Computed values

TiSn2O6 in P-31m (lattice fixed to that of ZrSn2O6) was studied in GW (G0W0 from HSE06), where its calculated bandgap energy equals 3.83 eV.
CuAsN2 in Fdd2 (I-4 order) was studied in WC (remark: doubtful: the gap is so narrow that the bands may be crossed or inverted), where its calculated bandgap energy equals 0.05 eV.
TaVGe in Imma (-0.8% uniaxial strain along [100]) was studied in HSE, where its calculated bandgap energy equals 0.00 eV.
Zn5Te2SSe2 in P1 (P1 chemical order, 50% hetero-pairs) was studied in r²SCAN, where its calculated bandgap energy equals 1.79 eV.
AuC2N3 in Cmcm was studied in HSE06+D3(BJ), where its calculated bandgap energy equals 3.15 eV.
Within HSE, Sc3Cu4 in I4/mmm ((001) in-plane biaxial strain of -0.8%) is found to have a calculated bandgap energy of 0.00 eV.
Within rev-vdW-DF2, Ta4AlPb in I422 is found to have a calculated bandgap energy of 0.00 eV.
ScBi3Se4Te2 in Cm was studied in HSE06+D3(BJ), where its calculated bandgap energy equals 1.10 eV.
Ba3Fe3Si2TaO14 in P321 (parallel spins) was studied in HSE, where its calculated bandgap energy equals 3.74 eV.
Ba3SiO in Pm-3m (lattice fixed to that of Sr3SiO) was studied in HSE, where its calculated bandgap energy equals 0.00 eV. When unstrained Ba3SiO (orthorhombic inverse perovskite, Pnma) is measured, the band gap is 0.62 eV (ceramic, 300 K, diffuse reflectance).
Ga2Si2O7 in C2/m (uniaxial [001] strain of -1.2%) was studied in HSE, where its calculated bandgap energy equals 5.69 eV.
Cd4HgTe2Se3 in Cm (-1.5% biaxial strain in the (100) plane) was studied in BLYP+D3, where its calculated bandgap energy equals 0.00 eV.
Within HSE, MgTiIrAl in F-43m is found to have a calculated bandgap energy of 1.66 eV.
Within HSE, CsCl-type SrTe in Pm-3m (at 3 GPa) is found to have a calculated bandgap energy of 0.94 eV. As measured, SrTe (Fm-3m) at ambient pressure has a smallest direct gap of 3.6 eV (optical spectroscopy).
MnCo2Ni9 in P4/mmm (external pressure of 4 GPa) was studied in GGA-PBEsol, where its calculated bandgap energy equals 0.00 eV.
In5GaP6 in P3m1 ((0001) in-plane biaxial strain of +1%) was studied in HSE06@PBE, where its calculated bandgap energy equals 1.07 eV.